Benchmark for C4H4IN3 (Cmce)

Volume
- expt.: 12.66 Å³/atom (295 K, diffraction)
- calculated, r2SCAN+rVV10: 11.92 Å³/atom